formula & space group & case & theory & remark & result & experiment \\
\hline
O5 Ta2 & #65 & uniaxially strained by +3% along [100], zero transverse strain & PBE & - & lowest optical phonon frequency at Γ (imaginary shown as negative) -88.61 cm⁻¹; orientationally averaged electronic relative permittivity ε_r,∞ 5.508; polarization-averaged long-wavelength refractive index 2.347 & unstrained O5 Ta2 (phase not stated): electronic permittivity 4.84 (from refractive index squared), refractive index 2.28 (at 400 nm) \\
Au5 Cu3 Sn8 & #12 & biaxial ε_∥ = -0.75%, (001) plane & PBE & - & average DOS within approximately ±0.4 eV of the Fermi level 0.368 states/eV per atom; strain-induced change in total energy 0.835 meV/atom; avg. in-plane stress (+ = tension) -0.786 GPa & - \\
Ag1 As2 Mn1 Sr1 & #119 & at the lattice parameters of SrCuMnAs2 & PBEsol & - & calculated band gap 0.00 eV & - \\
Ge3Si & P-4m2 & +3% shear strain between [100] and [001] & Tersoff (force field) & - & strain-induced change in total energy 4.187 meV/atom; τ_shear 2.037 GPa & - \\
Ca4 Mn3 O12 Zr1 & #38 & - & PBE+U & - & lattice constant a 3.875 Å; lattice parameter b 7.757 Å; c lattice constant 15.65 Å & - \\
Cd4 Hg1 Te5 & #44 & uniaxially strained by +1.5% along [100], zero transverse strain & HSE06@PBE & - & calculated band gap 0.92 eV & unstrained Cd4 Hg1 Te5 (alloy, F-43m): band gap 1.05 eV (300 K, optical transmission) \\
Al6 Au5 Pd1 & #12 & - & PBEsol & - & formation energy from the elements -0.42 eV atom⁻¹ & - \\
rock-salt TiC & - & biaxial ε_∥ = +1.5%, (001) plane & LAK & - & average DOS within approximately ±0.2 eV of the Fermi level 0.122 states/eV per atom; strain-induced change in total energy 8.865 meV/atom; avg. in-plane stress (+ = tension) 8.643 GPa & - \\
Ni1 Pt1 & #221 & - & PBEsol & doubtful: it includes the strain energy of another functional's geometry & formation energy from the elements 0.01 eV atom⁻¹ & Ni1 Pt1 (P4/mmm): formation enthalpy -19 kJ/mol, or -0.096 eV/atom (298 K, calorimetry) \\
C1 Ge1 Sn2 & #160 & - & PET-MAD-S 1.6 (machine-learned potential) & - & atomic volume 21.9 Å³ per atom & - \\
Cu3 Mn2 Ni3 & #115 & - & PBE & - & formation energy from the elements -0.04 eV atom⁻¹ & - \\
Pb1 S1 & - & sheet & PBEsol & - & in-plane ⟨Y_2D⟩ 54.99 N/m & - \\